Calculated properties

YRhH6 in R-3m, #166
functional: GAM
mean atomic volume: 8.6 Å³ per atom

MgCd2HgS4 in Amm2, #38
functional: DFT (PBEsol)
remark: doubtful
direction-averaged optical dielectric constant: 6.621
direction-averaged lattice contribution to the thermal conductivity at 300 K: 2.803 W m⁻¹ K⁻¹
mean κ_lat of the monoisotopic crystal at T = 300 K: 2.844 W m⁻¹ K⁻¹
directionally averaged long-wavelength refractive index: 2.573

ordered HfSi0.5Ge0.5 in Amm2, #38
functional: LAK
remark: doubtful
Fermi-surface average of v_F: 4.700 10⁵ m/s

LiYSSe in R3m, #160
functional: r2SCAN meta-GGA
mean atomic volume: 21.8 Å³ per atom

GeSi5 in P3m1, #156, -0.75% (0001) biaxial strain
functional: DFT-LDA
mean atomic volume: 19.9 Å³ per atom

Cd3ZnO4 in I4/mmm
functional: HSE06 hybrid DFT
calculated minimum direct energy gap: 2.389 eV
expt.: Cd3ZnO4 (alloy, Fm-3m): optical gap = 2.8 eV

MnCo5P in P4/mmm, #123
functional: DFT (PBEsol)
density of states within about 0.2 eV of the Fermi energy: 1.039 states/eV per atom
spin polarization P close to the Fermi level: 27.56 %
polycrystalline shear modulus in the Voigt-Reuss-Hill approximation: 146.6 GPa
polycrystalline Young's modulus (Hill): 369.5 GPa
second-order elastic constant C11: 417.1 GPa
second-order elastic constant C12: 177.5 GPa

L12 Ni3Ge, +1.6% axial strain along [111] at fixed cross-section
functional: DFT (PBEsol)
density of states within about 0.2 eV of the Fermi energy: 0.603 states/eV per atom
Fermi-surface average of v_F: 1.430 10⁵ m/s
ΔE vs. the undeformed cell: 3.212 meV atom⁻¹
σ (uniaxial, tension positive): 5.700 GPa

dinickel germanide in P63/mmc, #194, -1% (11-20) biaxial strain
functional: r2SCAN meta-GGA
c: 4.981 Å
calculated density: 9.231 g/cm3
average nearest-neighbour interatomic distance: 2.355 Å
minimum distance from Ge to its nearest neighbors: 2.287 Å
largest Ge–ligand distance in the first coordination shell: 2.636 Å
out-of-plane strain normal to (11-20): 1.068 %
expt.: unstrained Ni2Ge (NiAs type, P63/mmc): a = 3.95, c = 5.04 Å

BiSb3S4Te2 in Cm, #8
functional: PET-OMAD-S+D3(BJ) (machine-learned potential)
compression modulus: 47 GPa

CuSc3N2S2 in P-4m2, #115
functional: r2SCAN meta-GGA
formation energy: -1.58 eV/atom

Ga2NAs in P3m1, +1.5% biaxial strain in the (11-20) plane, other dimensions held
functional: DFT (PBEsol)
ΔE vs. the undeformed cell: 5.036 meV atom⁻¹
average in-plane stress (σ_xx + σ_yy)/2 (tensile > 0): 3.276 GPa

Cd2TiSe2S2 in Fmm2, #42
functional: LAK
mean atomic volume: 28.8 Å³ per atom

Co3Ag2Ni3 in P3m1, #156
functional: PET-OMat-S (machine-learned potential)
formation energy: 0.17 eV/atom

BaYAgS3 in Cmcm
functional: DFT-LDA
mean atomic volume: 22.7 Å³ per atom

vacancy-ordered double perovskite cesium zirconium bromide, constrained to the Rb2ZrBr6 lattice
functional: DFT (PBEsol)
lowest optical-branch frequency at the BZ center (negative for an imaginary mode): 33.91 cm⁻¹
direction-averaged optical dielectric constant: 3.849
directionally averaged long-wavelength refractive index: 1.962
birefringence n_∥ − n_⊥ relative to the optic axis: 0.000